First-principles data

Compound & Space group & Case & Functional & Remark & Ionisation energy [eV] & experiment \\
\hline
(11-20)-oriented CsY2TlSe4 surface & P-6m2, #187 & 4.1 Å film & HSEsol & - & 5.8 & - \\
(100)-oriented InAl2P2Sb surface & I-4m2, #119 & 6.2 Å film & LAK & - & 5.1 & - \\
Y2NiZnO6 & R-3 & (11-20) surface, 8.1 Å film & DFT-HSE06 & - & 7.3 & - \\
Sn2S3 & P2_1/m, #11 & atomically thin sheet, 1 layer & BEEF-vdW & - & 6.0 & Sn2S3 (Pnma): ionisation energy 4.66 eV (single crystal, XPS valence band edge and secondary electron cutoff) \\
AuGaTe3 & P-1 & (010) surface, 19.2 Å film & DFT-PBEsol & - & 4.7 & - \\
ReTe2 & P-1, #2 & atomically thin sheet, 1 layer & HSE12 & - & 5.2 & - \\
Ca2SCl2 & R-3m, #166 & atomically thin sheet, 2 layers & PBEsol+D3(BJ) & - & 7.1 & - \\
Hg2SnSiAs4 & I-4 & (100) surface, 15.0 Å film & DFT-PBEsol & - & 4.7 & - \\
LiO2Cl & - & S_Cl center in a sheet, 1 in 8 & DFT-r2SCAN & doubtful & 4.7 & - \\
(11-20)-oriented ZnGeN2 surface & R3m, #160 & 6.4 Å film & DFT (LDA) & - & 5.9 & - \\
(110)-oriented half-Heusler ScNiBi surface & F-43m, #216 & 10.9 Å film & HLE16 & - & 4.2 & - \\
WMoS3Se & - & V_S^{0} center (site 3 of 3) in a sheet, 36-atom cell & HSE12 & doubtful & 6.4 & - \\